First-principles data

Crystal	Space group	Case	Method	Remark	Result	observed
gahnite (ZnAl$_{2}$O$_{4}$)	-	-	r2SCAN+D3(BJ)	-	computed smallest direct gap 4.845 eV	-
PdFe$_{2}$	P$\bar{3}$m1, no. 164	-	PBEsol	-	density 9.489 g/cm³; mean distance to the nearest neighbour 2.583 Å; lattice constant a 2.629 Å; lattice constant c 6.378 Å; mean distance from the Fe site to its 12 nearest neighbours 2.614 Å	-
ordered Mo$_{0.5}$W$_{0.5}$Te$_{2}$	P$\bar{6}$m2, no. 187	-	PBE	doubtful: it includes the strain energy of another functional's geometry	energy of formation -0.2 eV/atom	-
NbSe$_{2}$Br$_{2}$	C2/m, no. 12	(001) in-plane biaxial strain of +1.2%	LDA	doubtful	hole mass (harmonic mean over directions) 1.538 m_e	-
GeO	Cmc21	-	rev-vdW-DF2	-	hole mass (harmonic mean over directions) 1.162 m_e	-
NbRu$_{3}$O$_{8}$	Cmmm, no. 65	-	PBE	-	lattice constant a 6.683 Å; lattice constant b 6.785 Å; lattice constant c 5.822 Å; density 6.593 g/cm³; mean distance to the nearest neighbour 1.969 Å; shortest distance from O to its first shell of neighbours 1.893 Å	-
MnFeCo$_{3}$Pt$_{3}$	R$\bar{3}$m, no. 166	-	PET-OMat-S (machine-learned potential)	-	bulk modulus 161 GPa	-
La$_{4}$Y$_{2}$O$_{9}$	C2/m, no. 12	at p = 15 GPa	LDA (VWN)	-	computed band gap 3.6 eV	-
MgHF	F$\bar{4}$3m, no. 216	-	PBEsol	-	density 2.565 g/cm³; mean distance to the nearest neighbour 2.104 Å; lattice constant a 4.859 Å; mean distance from the Mg site to its 8 nearest neighbours 2.104 Å	-
ZrMoN$_{2}$	P$\bar{6}$m2, no. 187	at p = 5 GPa	PBEsol	-	change in volume -1.577 %	-
KAg2AsO4	I-42m	+3% uniaxial strain along [110]	SevenNet-0 (machine-learned potential)	-	volume 16 Å³/atom	unstrained KAg2AsO4 (I-42m): volume 15.42 Å³/atom (293 K, diffraction)
NbAs	Fm$\bar{3}$m, no. 225	-	PBE	-	density of states within about 0.2 eV of the Fermi level 0.912 states/eV per atom	-
Ag3SI	R3	-	PET-OMAD-S+D3(BJ) (machine-learned potential)	-	volume 21 Å³/atom	volume 23.27 Å³/atom (diffraction)
Sr$_{3}$PbF$_{8}$	Pm$\bar{3}$m, no. 221	-	PBE	-	mean electron mass 1.09 m_e	-
ordered SnS$_{1.25}$Se$_{0.75}$	R3m, no. 160	(0001) in-plane biaxial strain of +0.8%	LDA	doubtful	hole mass (harmonic mean over directions) 0.982 m_e	-
La$_{3}$FeAl$_{2}$O$_{9}$	P4/mmm, no. 123	(110) in-plane biaxial strain of -1%	PBEsol	-	strain normal to the (110) plane 0.647 %	-
TiTa	Cmmm, no. 65	uniaxial [100] strain of +1.5%	EAM (force field)	-	volume 18 Å³/atom	-
3R β-In$_{2}$Se$_{3}$	-	-	LDA	-	density of states within about 0.2 eV of the Fermi level 0.095 states/eV per atom	-
ordered Cs$_{3}$Cd$_{0.5}$Zn$_{0.5}$Br$_{5}$	I$\bar{4}$2m, no. 121	(001) in-plane biaxial strain of +2%	PBE	-	lattice constant a 10.09 Å; lattice constant c 15.48 Å; density 3.742 g/cm³; mean distance to the nearest neighbour 3.046 Å; shortest distance from Br to its first shell of neighbours 2.441 Å; longest distance from Br to its first shell of neighbours 4.596 Å	-
TiSi$_{2}$C$_{3}$	P3m1, no. 156	-	PBEsol	-	energy of formation -0.1 eV/atom	-
spinel ZnMn$_{2}$O$_{4}$	-	-	PBE	-	energy of formation -1.7 eV/atom	formation enthalpy -1337 kJ/mol (hetaerolite, 298.15 K)
BiTiO$_{3}$	Pm$\bar{3}$m, no. 221	at p = 6 GPa	PET-MAD-S 1.6 (machine-learned potential)	-	volume 12 Å³/atom	-
SmVSb3	Pbcm	-	PBE	-	volume 25 Å³/atom	-
MoNbCo$_{6}$	P4/mmm, no. 123	-	LDA	-	volume 11 Å³/atom	-